We ran PBEsol+D3(BJ)+SOC on MgTe [F-43m] and found that its theoretical band gap is 2.1 eV. Experiment gives it a band gap of 3.6 eV.
When orthorhombic PtPd3CoCu5 [Pmm2] is calculated with EAM (force field), the shear modulus (Hill average) is 44.19 GPa, the Young's modulus (Hill average) is 120.2 GPa, the Poisson's ratio (Hill average) is 0.360, the longitudinal speed of sound in a polycrystal is 4.199 km/s, the transverse speed of sound in a polycrystal is 1.963 km/s and the elastic Debye temperature is 280.6 K.
We ran PET-OMat-S (machine-learned potential) on InB6N4As3 [Imm2] and found that its lowest optical phonon at the zone centre (negative if imaginary) is 76.92 cm⁻¹.
When rhombohedral VRb3SeTe3 [R3m] (fixed Rb3NbSeTe3 cell) is calculated with PBEsol, the elastic constant C44 is 4.66 GPa.
When tetragonal InCoFe [I4mm] is calculated with PBEsol, the volume is 14 Å³/atom.
When tetragonal Al3Ru2 [I4/mmm] ([100] axis strained by +1.5%, remaining dimensions unchanged) is calculated with SevenNet-l3i5 (machine-learned potential), the energy relative to the unstrained cell is 2.101 meV/atom and the uniaxial stress, positive in tension is 3.163 GPa.
When orthorhombic Mn3C4 [Immm] is calculated with PBEsol, the energy of formation is 0.6 eV/atom.
We ran r²SCAN on CsCl-type RhMn and found that its density of states within about 0.4 eV of the Fermi level is 0.805 states/eV per atom, its spin polarisation near the Fermi level is 63.88 % and its largest spin moment on one atom is 3.773 μB. In experiments on RhMn (tetragonal CuAu (L1_0) type, P4/mmm), the ordered moment is 2.3 μB (for Mn, 77 K, neutron diffraction).
When tetragonal Ga3Co2Fe [P4/mmm] ((001) biaxial strain, ε_∥ = +3%, ε_⊥ = 0) is calculated with SevenNet-0 (machine-learned potential), the energy relative to the unstrained cell is 20.01 meV/atom and the mean in-plane stress, positive in tension is 7.996 GPa.
We ran HSE06 on trigonal Zr3HfSe6Te2 [P3m1] (under 4.5 GPa) and found that its theoretical band gap is 0.0 eV.
When orthorhombic InGaPAs [Pmm2] is calculated with r²SCAN, the energy of formation is -0.4 eV/atom.
When trigonal VTaHf2S8 [P3m1] (fixed Hf2TaZrS8 cell) is calculated with r2SCAN+rVV10, the theoretical band gap is 0.0 eV.
When Na2TlPTe4 [I-42m] is calculated with optPBE-vdW, the hole mass (harmonic mean over directions) is 0.705 m_e.
When tetragonal Ag5Y4Sr [P4/mmm] is calculated with HSE06 (remark: doubtful), the density of states within about 0.2 eV of the Fermi level is 0.559 states/eV per atom.
We ran PBEsol on triclinic RuLaSr2O6 [P-1] (fixed Ba2LaRuO6 cell) and found that its net moment is 0.3 μB/atom.
We ran HSE06 on tetragonal GaCrBr2F [P4/mmm] (alternating spin-up and spin-down (001) planes) and found that its largest spin moment on one atom is 3.674 μB.
We ran PBEsol on monoclinic ScCsSe2 [C2/c] (remark: doubtful: two programs disagree under PBEsol) and found that its mean electron mass is 1.45 m_e.
When tetragonal Al2PtRh2IrMn2 [P-4m2] (P-4m2-type order, 100% pairs of dissimilar atoms) is calculated with LDA, the net moment is 1.1 μB/atom.
We ran LAK on rhombohedral BiOsSr2O6 [R-3] (fixed Ba2OsBiO6 cell) (remark: doubtful: the run may have ended in a false, metastable or unconverged electronic or spin state) and found that its net moment is 0.0 μB/atom.
When rhombohedral YIrF6 [R-3] is calculated with mBEEF (remark: doubtful), the mean electron mass is 1.50 m_e.
We ran HSE06 on trigonal AgCu4Ir [P3m1] (uniaxial strain ∥ [11-20]: +1%) and found that its energy relative to the unstrained cell is 0.686 meV/atom and its uniaxial stress, positive in tension is 1.756 GPa.
We ran LDA on rhombohedral GaNi2PtSc4 [R-3m] and found that its density of states within about 0.2 eV of the Fermi level is 0.672 states/eV per atom.
When orthorhombic scandium disilicide (ScSi2) [Cmcm] is calculated with PBEsol, the density of states within about 0.2 eV of the Fermi level is 0.363 states/eV per atom, the shear modulus (Hill average) is 81.89 GPa, the Young's modulus (Hill average) is 193.2 GPa, the Poisson's ratio (Hill average) is 0.180, the longitudinal speed of sound in a polycrystal is 7.787 km/s and the transverse speed of sound in a polycrystal is 4.867 km/s.
We ran r²SCAN on Sr2Cu2Al [R-3m] (-1.2% biaxial strain in the (0001) plane) and found that its density of states within about 0.2 eV of the Fermi level is 0.644 states/eV per atom and its mean in-plane stress, positive in tension is -1.467 GPa.